DFT results

compound	space group	case	theory	result	observed
HfSeTe	P3m1	-	PBE+D3(BJ)	near-Fermi-level density of states (DOS, window half-width ≈ 0.2 eV) 0.217 states/eV per atom; average electron speed at the Fermi level 4.180 10⁵ m/s; arithmetic mean of the Voigt and Reuss shear moduli 23.86 GPa; Hill Young's modulus EH 57.30 GPa; C11 87.91 GPa; C12 15.62 GPa	-
Sn3Ge4Te7	C2/m	(010) in-plane biaxial strain of -1.5%	GGA-PBE	volume 29 Å^3/atom	-
Cs2Pb2Cl3Br3	P-4m2	(001) in-plane biaxial strain of +3%	GGA-PBEsol	calculated minimum direct band gap 1.916 eV	unstrained CsPbBr1.5Cl1.5 (alloy, Pnma): band gap = 2.6 eV (diffuse reflectance)
Ba2ZnSb2	Ibam	(001) in-plane biaxial strain of +1%	GGA-PBE	total energy per atom referenced to zero strain 1.769 meV per atom; average of the two in-plane principal stresses (tension taken as positive) 0.768 GPa	-